First-principles data

Sn₂Ge₂Se₃Te (Pm), uniaxially strained by +4.5% along [010], zero transverse strain by DFT (LDA) -> calculated E_g (direct) 0.628 eV
AuCsC₂ (P4₂/mmc) by PET-MAD-S 1.6 (machine-learned potential) (remark: without LO-TO splitting) -> maximum zone-center phonon frequency (no LO-TO splitting) 1997 cm^-1 [experiment: AuCsC2 (P4/mmm): highest zone-centre phonon = 1993 cm⁻¹ (powder, Raman)]
face-centered cubic Ru by HSEsol -> electronic density of states near the Fermi level (within about 0.4 eV) 0.829 states/eV per atom
NaLaVO4 (P4/nmm), -2.25% uniaxial strain along [001], other dimensions held by SevenNet-0 (machine-learned potential) (remark: not the ground state) -> strain energy E_s 2.551 meV per atom, σ (uniaxial, tension positive) -2.792 GPa
AlNiY (P-62m) by DFT-r2SCAN -> electronic density of states near the Fermi level (within about 0.2 eV) 0.762 states/eV per atom
Zr₂N₂Se (P6₃/mmc), pressurized to 4 GPa by DFT-PBEsol -> min. optical phonon freq. at Γ (imag. as negative) 79.39 cm^-1
MoWSrBaO₈ (I-4) by BEEF-vdW -> atomic volume 16.6 Å³ per atom
HgMgTe₂ (P-4m2), biaxially strained by +1% in the (001) plane by DFT-PBEsol -> atomic volume 34.1 Å³ per atom
BAl4PSb4 (R3m) by DFT-PBEsol (remark: without LO-TO splitting) -> maximum zone-center phonon frequency (no LO-TO splitting) 542 cm^-1
TiF₂ (R3m) by PET-OMat-S+D3(BJ) (machine-learned potential) (remark: without LO-TO splitting) -> maximum zone-center phonon frequency (no LO-TO splitting) 565 cm^-1
Sn₂Cd₂AsP₃ (C2) by DFT-HSE06 -> ⟨d_NN⟩ (Sn site, 4-fold coordination) 2.544 Å
Bi₂Sr₃Se₄Te₂ (R-3m), using the Sr₃Bi₂S₄Te₂ cell parameters by HSE06+D3(BJ) -> min. optical phonon freq. at Γ (imag. as negative) 33.58 cm^-1
BaMgIn3 (I-4m2), +1% biaxial strain in the (001) plane by DFT-r2SCAN -> electronic density of states near the Fermi level (within about 0.2 eV) 0.328 states/eV per atom, strain energy E_s 1.470 meV per atom, mean in-plane normal stress in the tension-positive convention 0.741 GPa
CaBaLi₂As₂ (P-3m1) by DFT-HSE06 -> atomic volume 23.6 Å³ per atom
MoFe2Ni (P4/mmm), at 2.5 GPa by EAM (force field) (remark: doubtful: it relaxed to a cell whose proportions differ from the given one's by over 8%; without LO-TO splitting) -> maximum zone-center phonon frequency (no LO-TO splitting) 303 cm^-1
PdSrF₆ (R-3) by DFT-PBEsol (remark: doubtful) -> electron effective mass m* 3.15 m_e